| compound | symmetry | system | method | remark | result | experiment |
|---|---|---|---|---|---|---|
| W3MoGeSi7 | Cm, monoclinic | - | PBEsol | - | density of states within about 0.4 eV of the Fermi level 0.141 states/eV per atom | - |
| Mn5Re2O12 | C2/m, monoclinic | - | PBE+U | - | energy of formation -2.0 eV/atom | - |
| PbZrO3 | P4mm | - | WC | - | volume 14 Å³/atom | PbZrO3 (Pbam): volume = 14.27 Å³/atom (100 K, diffraction) |
| W3Mo3Co7 | R3m | - | LAK | - | density of states within about 0.4 eV of the Fermi level 0.882 states/eV per atom; spin polarisation near the Fermi level -22.77 %; largest spin moment on one atom 1.947 μB | - |
| IrMoO5 | Pmma, orthorhombic | - | r2SCAN | - | density of states within about 0.4 eV of the Fermi level 0.344 states/eV per atom | - |
| rock-salt sodium iodide | - | uniaxial [111] strain of -4.5% | PBE+D3 | without LO-TO splitting | top optical phonon 133 cm-1 | NaI (Fm-3m): highest zone-centre phonon = 115 cm⁻¹ (film, far-infrared transmission) |
| ordered Hg0.5Mg0.5S | Cm, monoclinic | - | PET-OMAD-S (machine-learned potential) | without LO-TO splitting | top optical phonon 347 cm-1 | - |
| cubic V4GaS8 | - | uniaxial [001] strain of +1.2% | LDA | - | net moment 0.4 μB/atom | unstrained V4GaS8 (F-43m): saturation moment per atom = 0.062 μB |
| AgB | P63/mmc | - | r2SCAN | - | density 7.635 g/cm³; mean distance to the nearest neighbour 2.044 Å; lattice constant a 4.341 Å; lattice constant c 3.163 Å; mean distance from the Ag site to its 3 nearest neighbours 2.506 Å | - |
| CuRhP | P-62m, hexagonal | - | r²SCAN+rVV10 | - | density of states within about 0.2 eV of the Fermi level 0.602 states/eV per atom | - |
| Sc3TiN4 | Pm-3m, cubic | - | PBEsol | - | density of states within about 0.2 eV of the Fermi level 0.167 states/eV per atom | - |
| chalcopyrite copper gallium diselenide | I-42d, tetragonal | ε_biax = -1.5% in the (001) plane | PET-OMAD-S+D3(BJ) (machine-learned potential) | - | energy relative to the unstrained cell 2.170 meV/atom; mean in-plane stress, positive in tension -1.121 GPa | - |
| AuSn2 | Pbca | +0.75% biaxial strain in the (001) plane | PET-MAD-S 1.6 (machine-learned potential) | - | energy relative to the unstrained cell 0.592 meV/atom; mean in-plane stress, positive in tension 0.517 GPa | - |
| Al4SbAs3 | P-43m | -0.75% biaxial strain in the (001) plane | PBEsol | - | energy relative to the unstrained cell 0.897 meV/atom; mean in-plane stress, positive in tension -0.759 GPa | - |
| CoCu | P6_3/mmc, hexagonal | uniaxial [1-100] strain of +0.8% | PBE | - | density of states within about 0.2 eV of the Fermi level 0.988 states/eV per atom; mean Fermi velocity 3.212 10⁵ m/s; spin polarisation near the Fermi level -65.24 %; largest spin moment on one atom 1.572 μB | - |
| GaAl5P6 | Cm | +3% biaxial strain in the (100) plane | GFN1-xTB (tight binding) | - | energy relative to the unstrained cell 11.47 meV/atom; mean in-plane stress, positive in tension 2.734 GPa | - |
| Sr2MgB2O6 | C2/m | +0.75% biaxial strain in the (010) plane | MACE-MPA-0 (machine-learned potential) | - | energy relative to the unstrained cell 0.830 meV/atom; mean in-plane stress, positive in tension 1.455 GPa | - |
| TaW4C5 | P-6m2, hexagonal | - | MACE-MPA-0 (machine-learned potential) | - | elastic constant C44 181.3 GPa | - |
| rhombohedral antimony | - | uniaxial [0001] strain of -1.2% | SCAN | doubtful: the k-mesh, or the interpolation on it, may be too coarse | density of states within about 0.2 eV of the Fermi level 0.087 states/eV per atom | - |
| InGaPSb | P3m1, trigonal | P = 1.5 GPa | PET-OMAD-S+D3(BJ) (machine-learned potential) | without LO-TO splitting | top optical phonon 349 cm-1 | - |
| LuAgTa4O12 | P-1, triclinic | - | PBEsol | - | calculated band gap 2.4 eV | - |
| ordered InP0.5Sb0.5 | P-4m2, tetragonal | - | PBEsol+D3(BJ)-ATM | - | calculated band gap 0.0 eV | - |
| shandite Co3InSnS2 | - | - | LDA+U | doubtful: the gap is so narrow that the bands may be crossed or inverted | calculated band gap 0.1 eV | - |
| potassium hexafluorohafnate | C2/c, monoclinic | - | PBEsol | - | shortest distance from Hf to its first shell of neighbours 2.027 Å; longest distance from Hf to its first shell of neighbours 2.184 Å | - |
| silicon | - | - | GW (G0W0@PBE) | - | calculated band gap 1.1 eV | band gap = 1.1 eV (diamond structure, 0 K) |
| ZrPt2NiSi4 | Pm, monoclinic | uniaxial [001] strain of +1.2% | r2SCAN | - | calculated band gap 0.0 eV | - |
| beta-TiPt | - | - | PBE | - | density of states within about 0.2 eV of the Fermi level 1.380 states/eV per atom; mean Fermi velocity 4.008 10⁵ m/s | - |
| potassium telluride | Fm-3m, cubic | - | HSE06 | - | calculated band gap 2.8 eV | - |
| SrTiO3 | Amm2 | -2% biaxial strain in the (010) plane | PBE | - | lattice constant a 3.851 Å; lattice constant b 5.655 Å; lattice constant c 5.499 Å; density 5.088 g/cm³; mean distance to the nearest neighbour 2.055 Å; shortest distance from Sr to its first shell of neighbours 2.654 Å | unstrained SrTiO3 (isometric, Pm-3m): density = 5.13 g/cm³ (single crystal) |
| Co9S8 | Fm-3m | - | LDA | - | calculated band gap 0.0 eV | band gap = 0 eV (metallic, no gap) |
| ordered Mg0.75Zn0.25O | R-3m, rhombohedral | - | PBEsol | - | calculated smallest direct gap 3.285 eV | - |
| NbSn3S8 | R-3m | - | PBE | - | bulk modulus 35 GPa | - |